formula & symmetry & case & theory & remark & highest phonon wavenumber at q = 0 (without LO–TO splitting) [1/cm] & experiment \\
\hline
L12 Rh$_3$Hf & - & (001) in-plane biaxial strain of -2.4% & DFT-PBEsol & without LO-TO splitting & 226 & - \\
hexagonal ZnTe (zinc telluride) & P6$_3$mc & - & DFT (r2SCAN) & without LO-TO splitting & 195 & ZnTe (zinc blende, F-43m): highest zone-centre phonon = 177 cm⁻¹ (single crystal, 300 K, off-resonance Raman) \\
orthorhombic Cd$_3$HgS$_2$Se$_2$ & Pmm2 & - & Stillinger-Weber (force field) & without LO-TO splitting & 368 & - \\
trigonal Bi$_2$GaIn & P3m1 & - & PET-OMat-S (machine-learned potential) & without LO-TO splitting & 158 & - \\
wurtzite AlN & P63mc & +1.6% biaxial strain in the (11-20) plane & PBE+D3 & without LO-TO splitting & 703 & AlN (F-43m): highest zone-centre phonon = 646 cm⁻¹ (film, infrared spectroscopic ellipsometry) \\
double perovskite BYNO & - & uniaxially strained by -1.5% along [111] & MACE-MPA-0 (machine-learned potential) & without LO-TO splitting & 777 & unstrained Ba2YNbO6 (Fm-3m): highest zone-centre phonon = 806 cm⁻¹ (powder, Raman) \\
trigonal Nb$_3$CN$_2$ & P$\bar{3}$m1 & - & MACE-MPA-0 (machine-learned potential) & without LO-TO splitting & 544 & - \\
wurtzite gallium nitride & - & +3% [1$\bar{1}$00]/[0001] shear strain & Stillinger-Weber (force field) & without LO-TO splitting & 868 & unstrained GaN (P63mc): highest zone-centre phonon = 692 cm⁻¹ (300 K, inelastic x-ray scattering) \\
monoclinic NaOH & P21/m & +2.25% biaxial strain in the (010) plane & DFT-PBEsol & without LO-TO splitting & 3674 & - \\
hexagonal CoCu & P$\bar{6}$m2 & - & DFT-PBE & without LO-TO splitting & 256 & - \\
K2Ag2SeTe & P4mm & +2.4% uniaxial strain along [001], other dimensions held & PET-OMat-S+D3(BJ) (machine-learned potential) & without LO-TO splitting & 143 & - \\
ZrSi3C4 & P3m1 & - & MACE-MPA-0 (machine-learned potential) & without LO-TO splitting & 779 & - \\
nickeline (nickel arsenide) & P6$_3$/mmc & +2% biaxial (10$\bar{1}$0) strain at constant perpendicular cell length & DFT-PBEsol & without LO-TO splitting & 266 & - \\
orthorhombic AlIn$_2$N$_3$ & Imm2 & uniaxially strained by -2.4% along [001] & DFT-PBEsol & without LO-TO splitting & 674 & - \\
Sr2SbH & P4/mmm & - & SevenNet-l3i5 (machine-learned potential) & without LO-TO splitting & 478 & - \\
SnZnS2 & P-6m2 & - & rVV10 & without LO-TO splitting & 347 & - \\
tetragonal Nb$_2$ZnLi$_2$O$_7$ & I4/mmm & - & DFT-PBE & without LO-TO splitting & 785 & - \\
InGaPSb & P3m1 & - & DFT-PBEsol & without LO-TO splitting & 303 & - \\
tetragonal AlPS$_4$ (aluminum thiophosphate) & P$\bar{4}$2c & (001) in-plane biaxial strain of +2% & PET-MAD-S 1.6+D3(BJ) (machine-learned potential) & without LO-TO splitting & 583 & - \\
monoclinic Pb$_5$S$_2$Se$_3$ & C2/m & - & MACE-MPA-0 (machine-learned potential) & without LO-TO splitting & 190 & - \\
rhombohedral NbBSn$_2$ & R3m & - & PET-OMat-S (machine-learned potential) & without LO-TO splitting & 436 & - \\
orthorhombic W$_7$TaN$_8$ & Fmm2 & - & PET-OMat-S (machine-learned potential) & without LO-TO splitting & 591 & - \\
orthorhombic Ru$_3$MoNb$_2$Si$_3$ & Amm2 & - & PET-OMAD-S (machine-learned potential) & without LO-TO splitting & 441 & - \\
cubic Sn$_2$Au & Fm$\bar{3}$m & - & PET-OMat-S (machine-learned potential) & without LO-TO splitting & 94 & - \\
tetragonal NiRuTiSi$_2$ & I$\bar{4}$m2 & - & PET-OMat-S (machine-learned potential) & without LO-TO splitting & 530 & - \\
MgCdZn2S4 & P3m1 & - & DFT-PBEsol & without LO-TO splitting & 378 & - \\
tetragonal GaIn$_3$Se$_4$ & I$\bar{4}$2m & - & PET-MAD-S 1.6 (machine-learned potential) & without LO-TO splitting & 254 & - \\
orthorhombic NbTaAs$_2$ & Imm2 & (001) in-plane biaxial strain of +0.5% & DFT-PBEsol & without LO-TO splitting & 272 & - \\
orthorhombic Al$_2$GaN$_3$ & Cmc2$_1$ & - & DFT-PBEsol & without LO-TO splitting & 785 & - \\
cubic perovskite potassium cadmium fluoride & - & - & PBE+D4 & without LO-TO splitting & 420 & - \\
trigonal InBN$_2$ & P3m1 & - & PET-MAD-S 1.6 (machine-learned potential) & without LO-TO splitting & 1159 & - \\
InGa4AlP6 & R3 & -1% biaxial strain in the (0001) plane & DFT-PBEsol & without LO-TO splitting & 447 & - \\